Calculated properties

compound; space group; case; theory; remark; V/N [A^3/atom]; experiment
Cu3VO4; I-42m; -; DFT (r2SCAN); -; 11.5; -
intermetallic CdAl; #166; -; DFT (r2SCAN); -; 19.4; -
PtPd2NiSi4 (platinum palladium nickel silicide); #6; +0.8% (100) biaxial strain; DFT (PBE); -; 14.6; -
CrGe2S3; Immm; +1.2% uniaxial strain along [001]; SevenNet-l3i5 (machine-learned potential); doubtful: it relaxed to a cell whose proportions differ from the given one's by over 8%; 18.6; -
InAl5N6 (indium aluminum nitride); #156; -1.6% (0001) biaxial strain; DFT (LDA); -; 10.8; -
intermetallic AgCu2Ni; #216; -; EAM (force field); -; 13.5; -
TiSnTe4 (titanium tin telluride); #156; -; rVV10; -; 31.3; -
Si-I; -; -; SevenNet-0 (machine-learned potential); -; 20.4; volume = 20.02 Å³/atom (298 K, diffraction)